Computed values

DFT (r2SCAN) run on AlTiSiN (P63mc), (11-20) surface, 4.2 Å film finished: calculated E_gap = 0.0 eV
hybrid DFT (HSE06) run on HfPt6Al (No. 123) finished: calculated E_gap = 0.0 eV
r²SCAN+SOC run on Ag6ZnGa5 (No. 12) finished: calculated E_gap = 0.0 eV
hybrid DFT (HSE06) run on BiRhO3 (Pnma), (001) surface, 5.3 Å film finished: calculated E_gap = 1.8 eV; vs experiment: bulk BiRhO3 (Pnma): band gap = 1.3 eV (powder, diffuse reflectance)
DFT (LDA) run on ZrTi2Sn2Se10 (C2/m) finished: calculated E_gap = 0.0 eV
DFT (LDA) run on CaSnF6 (Fm-3m), (001) surface, 12.7 Å film finished: calculated E_gap = 4.9 eV
HISS run on SiS (silicon monosulfide) (No. 36), 2D sheet, thickness 1 layer finished: calculated E_gap = 1.4 eV
HSEsol run on Bi2Se2Te (No. 8) finished: calculated E_gap = 0.8 eV; vs experiment: Bi2Se2Te (alloy, R-3m): band gap = 0.25 eV (ARPES at 10-80 K)
PBEsol+DMFT run on CaRh2Ge2 (I4/mmm) finished: calculated E_gap = 0.0 eV
optB88-vdW run on ZrNbGa (P4/nmm), (100) surface, 5.7 Å film finished: calculated E_gap = 0.0 eV
hybrid DFT (HSE06) run on LiCu2Ag2Zn4 (No. 71) finished: calculated E_gap = 0.0 eV
hybrid DFT (HSE06) run on CaO2 (calcium peroxide) (No. 33) finished: calculated E_gap = 5.9 eV